DFT-PBEsol gives RuCu3Al4 [P4/mmm] a DOS within ~0.2 eV of E$_F$ of 0.261 states/eV per atom.
MACE-MPA-0 (machine-learned potential) gives MgB$_2$GeO$_6$ [R$\bar{3}$] a Hill-averaged shear modulus G$_H$ of 101.4 GPa, a Young's modulus E in the Hill approximation of 250.9 GPa, a c$_{11}$ of 387.3 GPa, a c$_{12}$ of 103.7 GPa, a c$_{13}$ of 62.95 GPa and a c$_{33}$ of 244.4 GPa.
PBEsol+SOC gives MoP [P$\bar{6}$m2] ((11$\bar{2}$0) biaxial strain, ε$_∥$ = +2%, ε$_⊥$ = 0) a calculated VBM–CBM gap of 0.00 eV. Experimentally, unstrained MoP (P-6m2) has a band gap of 0 eV (a metal, no gap).
rev-vdW-DF2 gives ScSeCl7 [P1] (remark: doubtful) a conduction-band effective mass of 3.52 m₀.
DFT-PBEsol predicts that Mo$_5$Ge$_3$ [I4/mcm] (ε = -2.25% along [110], all other strain components zero) has a DOS within ~0.4 eV of E$_F$ of 0.666 states/eV per atom, an E(ε) − E(0) of 10.25 meV/atom and a stress along the uniaxial loading direction (positive for tension) of -10.16 GPa.
PET-OMat-S (machine-learned potential) predicts that RuCo$_3$Si$_8$ [Cmmm] (under 4 GPa pressure) has a V/N of 13.2 A^3/atom.
DFT-PBEsol predicts that Mn3Ni5 [Cmmm] (-2% uniaxial strain along [010]) has a total magnetic moment per atom of 1.62 Bohr magnetons per atom.
HSEsol predicts that AlAsO$_4$ [C222$_1$] ((001) biaxial strain, ε$_∥$ = -3%, ε$_⊥$ = 0) has a calculated minimum direct band gap of 6.161 eV.
GFN1-xTB (tight binding) predicts that Nb$_{15}$Co [Cmmm] (-0.8% uniaxial deformation along [010]) has an E(ε) − E(0) of 0.278 meV/atom and a stress along the uniaxial loading direction (positive for tension) of -0.873 GPa.
DFT (r2SCAN) predicts that La$_2$SiO$_5$ [C2/c] (-3% biaxial strain parallel to (001)) has an average ε$_∞$ of 3.455 and a long-wavelength index of refraction (isotropic average) of 1.859. In the lab, unstrained La2SiO5 (P21/c) shows a refractive index of 1.855 (at 589 nm, middle principal value).
SevenNet-l3i5 (machine-learned potential) predicts that TiVGe$_4$ [F222] (+1.6% biaxial strain parallel to (001)) has a V/N of 15.9 A^3/atom.
DFT (r2SCAN) gives SrIrRhO$_6$ [P$\bar{3}$1c] an E$_{form}$ of -1.40 eV per atom.
DFT-PBEsol predicts that Cr$_2$Fe$_3$Ni$_4$ [C2/m] (remark: doubtful) has a calculated VBM–CBM gap of 0.00 eV.
hybrid DFT (HSE06) gives TiSn3S7Se [R3m] (-1% uniaxial strain along [0001]) a conduction-band effective mass of 0.49 m₀.
rev-vdW-DF2 predicts that W$_2$MoSe$_4$Te$_2$ [P3m1] (+0.75% biaxial strain parallel to (0001)) has a directional harmonic mean hole mass ⟨1/m$_h$*⟩⁻¹ of 0.890 m₀, an E(ε) − E(0) of 1.435 meV/atom and an average in-plane stress (tensile positive) of 1.407 GPa.
DFT-PBEsol predicts that an isolated sheet of GeSb$_2$Te$_4$ (uniaxial strain ε$_{xx}$ = -2%, x ∥ shortest lattice vector) (remark: doubtful) has a CBM depth below vacuum of 4.63 eV.
DFT (r2SCAN) gives CoNi [C2/m] a minimum distance from Ni to any other atom of 2.440 angstrom.
rVV10 predicts that C4H4FN3O [P21/c] (at 2 GPa) has a directional harmonic mean hole mass ⟨1/m$_h$*⟩⁻¹ of 3.006 m₀.
DFT-PBEsol gives CuFeBi [P4/nmm] a V/N of 16.8 A^3/atom.
hybrid DFT (HSE06) predicts that In$_3$GaPAs$_3$ [P3m1] (-1.5% biaxial strain parallel to (0001)) has a calculated minimum direct band gap of 0.647 eV.
DFT (r2SCAN) gives AgCuCdSiSe$_4$ [I$\bar{4}$] a lowest ω$_{opt}$(Γ) (< 0 if imaginary) of 35.36 cm-1.
PBEsol+U gives Au$_2$ZnSiSe$_2$Te$_2$ [C2] a conduction-band effective mass of 0.24 m₀.
DFT-PBEsol predicts that Ti$_2$VNi$_3$ [R$\bar{3}$m] (-2% uniaxial deformation along [1$\bar{1}$00]) has a DOS within ~0.2 eV of E$_F$ of 1.308 states/eV per atom, an E(ε) − E(0) of 3.976 meV/atom and a stress along the uniaxial loading direction (positive for tension) of -5.203 GPa.
r2SCAN+D3(BJ) gives TaSe$_5$ [Cmcm] (-0.5% biaxial strain parallel to (100)) a V/N of 24.5 A^3/atom.